Computed values

When CrNb2Ta3C6 in P3m1, No. 156 is calculated with LDA, the net magnetic moment μ is 0.13 Bohr magnetons per atom.

We ran BEEF-vdW on MnFe6Ni in Pmm2 and found that its net magnetic moment μ is 2.30 Bohr magnetons per atom.

We ran r²SCAN on Mn2FePtNi2 in P3m1 and found that its net magnetic moment μ is 2.07 Bohr magnetons per atom.

We ran SCAN+rVV10 on PuSn3 in Pm-3m (remark: not the ground state) and found that its net magnetic moment μ is 1.39 Bohr magnetons per atom.

When IrPdCoFe3 in P3m1, No. 156 is calculated with HSE06, the net magnetic moment μ is 2.07 Bohr magnetons per atom.

We ran AM05+U on double perovskite CrSr2SbO6 in C2/m, No. 12 (↑↑↓ spin order) and found that its net magnetic moment μ is 0.10 Bohr magnetons per atom.

When CoV4Se8 in C2/m, No. 12 is calculated with r²SCAN, the net magnetic moment μ is 0.54 Bohr magnetons per atom.

When Ni2PtCo7 in P3m1, No. 156 is calculated with r²SCAN, the net magnetic moment μ is 1.45 Bohr magnetons per atom.

When PdNi5 in P4/mmm, No. 123 (moments aligned ferromagnetically) is calculated with r2SCAN+rVV10, the net magnetic moment μ is 0.66 Bohr magnetons per atom.

When MnCoTiSi2 in I-4m2 is calculated with LDA, the net magnetic moment μ is 0.42 Bohr magnetons per atom.

When Fe2CoSi in Fm-3m, No. 225 is calculated with LDA, the net magnetic moment μ is 1.01 Bohr magnetons per atom. Experimentally, it has a saturation moment per atom of 1.3 μB (polycrystal, 1.8 K, SQUID saturation magnetization).

When MnGe in P213, No. 198 (+1.5% strain applied along the [001] axis) is calculated with HSE12s, the net magnetic moment μ is 1.59 Bohr magnetons per atom. Experimentally, unstrained MnGe (cubic B20 (FeSi type), P213) has a saturation moment per atom of 1 μB (ceramic, high-field magnetisation).

When Pd5Co in R32, No. 155 ((0001)-plane biaxial strain: -3%, cell clamped out of plane) is calculated with r²SCAN, the net magnetic moment μ is 0.64 Bohr magnetons per atom.

We ran WC on Cd4Co3Fe in P4/mmm, No. 123 and found that its net magnetic moment μ is 0.74 Bohr magnetons per atom.

When C6H6Cl6FeO9Ru2 in P-1, No. 2 (pressure: 1.5 GPa) is calculated with vdW-DF-cx, the net magnetic moment μ is 0.13 Bohr magnetons per atom.

We ran AM05+U+SOC on Li5CoSeO2 in P4/mmm and found that its net magnetic moment μ is 0.22 Bohr magnetons per atom.

We ran PBEsol on Pd3Ni2Co in R32, No. 155 and found that its net magnetic moment μ is 0.73 Bohr magnetons per atom.

When FeBaS2O8 in P-3m1, No. 164 is calculated with vdW-DF, the net magnetic moment μ is 0.33 Bohr magnetons per atom.

We ran r2SCAN+rVV10 on VWTa2Te8 in P3m1, No. 156 ((0001)-plane biaxial strain: +1.6%, cell clamped out of plane) (remark: doubtful: the cells may be in different spin or electronic states, so their differences needn't come from the stated change) and found that its net magnetic moment μ is 0.21 Bohr magnetons per atom.

We ran HSE06 on CoRhMnGe in F-43m, No. 216 and found that its net magnetic moment μ is 1.29 Bohr magnetons per atom. When it is measured, the saturation moment per atom is 1.225 μB (LiMgPdSn-type (Y-type) cubic Heusler, 5 K, vibrating sample magnetometry up to 50 kOe).

When NiPtCo6 in C2/m, No. 12 (-2.4% strain applied along the [100] axis) is calculated with HSE06, the net magnetic moment μ is 1.63 Bohr magnetons per atom.

We ran PBEsol on EuHCl in P4/nmm, No. 129 (+1% axial strain along [110] at fixed cross-section) and found that its net magnetic moment μ is 2.33 Bohr magnetons per atom.

We ran PBEsol+SOC on VCsAs2O7 in C2, No. 5 and found that its net magnetic moment μ is 0.18 Bohr magnetons per atom.

When TiVO4 in Pmc21 is calculated with PBEsol, the net magnetic moment μ is 0.16 Bohr magnetons per atom.